DFT results

According to GGA-PBEsol, AgCoLa2 (P2_1/m) has an atomic volume of 24 Å³/atom.
According to r²SCAN, VIr4Si5 (P3m1) has an atomic volume of 15 Å³/atom.
At the GGA-PBEsol level, Co2Mn13 (C2/m) (5 GPa) (remark: doubtful) shows an atomic volume of 10 Å³/atom.
According to r²SCAN, Mn2P (P6_3/mmc) has an atomic volume of 11 Å³/atom. In experiments on Mn2P (P-62m), the volume is 12.26 Å³/atom (diffraction).
At the GGA-PBEsol level, ordered In0.4Ga0.6P0.8As0.2 (Cm) (6 GPa) shows an atomic volume of 21 Å³/atom.
At the vdW-DF-C09 level, PbAg7 (Fm-3m) shows an atomic volume of 18 Å³/atom.
At the SevenNet-l3i5 (machine-learned potential) level, GaNi2Co (P4/mmm) shows an atomic volume of 11 Å³/atom.
According to HSE, Dy2La2Ge2O (I4/mmm) has an atomic volume of 25 Å³/atom.
At the GAM level, Cu3Au5 (P4/mmm) (remark: doubtful: it relaxed to a cell whose proportions differ from the given one's by over 8%) shows an atomic volume of 17 Å³/atom.
At the r²SCAN level, ZrLiCsF6 (P312) shows an atomic volume of 18 Å³/atom.
At the SevenNet-l3i5 (machine-learned potential) level, corundum-type Ta2Mg4O9 ((11-20) plane strained biaxially by -2%) shows an atomic volume of 11 Å³/atom. When unstrained Ta2Mg4O9 (P-3c1) is measured, the volume is 10.82 Å³/atom (diffraction).
At the GGA-PBEsol level, Ti4Si2CN (P-3m1) shows an atomic volume of 12 Å³/atom.
At the r2SCAN+D3(BJ) level, Bi3Ca7O2 (I4/mmm) shows an atomic volume of 25 Å³/atom.
According to SCAN+rVV10, AlB4NP4 (R3m) has an atomic volume of 12 Å³/atom.
At the HSE level, A15 SnTa3 shows an atomic volume of 19 Å³/atom. When SnTa3 (Pm-3n) is measured, the volume is 18.36 Å³/atom (diffraction).
According to GGA-PBEsol, Mg4GeTeSe4 (I4/m) has an atomic volume of 22 Å³/atom.